With r2SCAN meta-GGA, we obtain for FeIr3 (I4/mmm) a modulus of rigidity of 168 GPa and an E of 426 GPa.

With r²SCAN+U+rVV10, we obtain for Mo2Cu3O9 (P-1, triclinic) a modulus of rigidity of 31 GPa and an E of 78 GPa.

Calculations on MnNbSi (P-62m, hexagonal) with r2SCAN meta-GGA yield a modulus of rigidity of 109 GPa and an E of 266 GPa.

In the lab, Si3N4 (Fd-3m) shows a shear modulus of 148 GPa (γ, spinel, nanoindentation) and a Young's modulus of 583.8 GPa (cubic spinel (gamma), ceramic, Brillouin scattering). With r2SCAN meta-GGA, we obtain for spinel silicon nitride a modulus of rigidity of 274 GPa and an E of 640 GPa.

As measured, Co3B (amorphous) has a Young's modulus of 176.5 GPa (293 K). With r2SCAN meta-GGA, we obtain for tricobalt boride (Cmcm, orthorhombic) a modulus of rigidity of 107 GPa and an E of 279 GPa.

Calculations on NaCaAs (P4/nmm) with r2SCAN meta-GGA yield a modulus of rigidity of 30 GPa and an E of 73 GPa.

Calculations on Zn4Pd3Co2 (P-3m1, trigonal) with r2SCAN meta-GGA yield a modulus of rigidity of 46 GPa and an E of 125 GPa.

With r2SCAN meta-GGA, we obtain for Ni18GaO38 (R-3) a modulus of rigidity of 41 GPa and an E of 101 GPa.